DFT results

Crystal & Symmetry & Case & experiment & Theory & Remark & Result \\
\hline
Ge2Si3C2 & R3m & at 6 GPa & - & HSE & - & theoretical band gap 0.00 eV \\
Sr$_2$CdBi$_2$ & No. 36 & - & - & GGA-PBEsol & - & V/N 34.1 Å^3/atom \\
LaAuGa$_6$ & No. 123 & - & - & r²SCAN & - & ρ$_{ph}$(300 K) in the ab plane 16.25 uOhm cm; c-axis electron-phonon resistivity at 300 K 37.08 uOhm cm; electron-phonon coupling strength λ 0.337; electron MFP at 300 K 12.00 nm \\
Fe$_2$CoGe & No. 123 & (100) in-plane biaxial strain of +1% & - & GGA-PBEsol & - & softest optical mode frequency at q = 0 (negative if unstable) 150.8 cm^-1 \\
GeVAsO6 & P312 & - & - & r2SCAN+rVV10 & - & V/N 10.8 Å^3/atom \\
Zn$_2$SnO$_4$ & No. 65 & - & Zn2SnO4 (inverse spinel, Fd-3m): highest zone-centre phonon 667 cm⁻¹ (ceramic, 300 K, Raman spectroscopy) & PBE0 & without LO-TO splitting & highest Γ-point phonon frequency 677 cm^-1 \\
Sc$_2$In$_2$GaN$_5$ & No. 160 & - & - & PET-OMAD-S+D3(BJ) (machine-learned potential) & without LO-TO splitting & highest Γ-point phonon frequency 639 cm^-1 \\
AgNaSn2Br6 & R3 & - & - & r2SCAN+D3(BJ) & - & theoretical band gap 2.99 eV \\
BaLaAuO$_4$ & No. 107 & - & - & OFR2 & - & V/N 15.8 Å^3/atom \\
ordered In$_{0.5}$Al$_{0.5}$P & No. 160 & (11-20) in-plane biaxial strain of +1% & In0.5Al0.5P (alloy, F-43m): smallest direct gap 2.69 eV (film, 5 K) & M11 & - & theoretical band gap 6.75 eV \\
ordered Ge$_{0.75}$Si$_{0.25}$ & No. 156 & (0001) in-plane biaxial strain of +2% & - & r²SCAN & - & lattice parameter a 4.027 angstrom; lattice constant c 6.492 angstrom; D$_{calc}$ 4.479 g/cm3; mean nearest-neighbour distance 2.439 angstrom; min. Ge–1NN distance 2.419 angstrom; d$_{max}$ from Ge to its first coordination shell 2.476 angstrom \\
HfO & No. 189 & - & - & r2SCAN+SOC & - & near-Fermi-level density of states (DOS, window half-width ≈ 0.2 eV) 0.024 states/eV per atom \\